At the PBEsol level, orthorhombic GeSn (space group Pmma, orthorhombic) shows a bulk modulus B0 of 52 GPa. At the PBEsol level, BaLa3Pd (space group Pm-3m) (on the lattice of BaSr3Pd) shows a computed band gap of 0.0 eV. According to AM05, tetragonal MnSrGe (space group P4/nmm, tetragonal) (uniaxially strained by +1% along [001]) has a mean density of states in a window of roughly ±0.2 eV centred on EF of 0.644 states/eV per atom, a spin polarization around the Fermi energy of -33.98 % and a largest local spin magnetic moment μ_spin of 2.249 μ_B. When unstrained MnSrGe (P4/nmm) is measured, the ordered moment is 3.29 μB (powder, for Mn, neutron diffraction). According to r2SCAN, CdZn3S2Se2 (space group Amm2) (on the lattice of MgZn3S2Se2) has a computed smallest valence-to-conduction band gap at the same k-point of 1.767 eV.